DFT results

## TaVTe8 in P422
PET-OMat-S (machine-learned potential) results
atomic volume: 29.4 Å³ per atom

## CuAgO in No. 67
GGA-PBE results
atomic volume: 15.8 Å³ per atom

## Na3InCo2O6 in No. 12
DFT-LDA results
atomic volume: 9.9 Å³ per atom

## rock-salt YN in Fm-3m
r²SCAN results
atomic volume: 14.7 Å³ per atom
observed: volume = 14.50 Å³/atom (diffraction)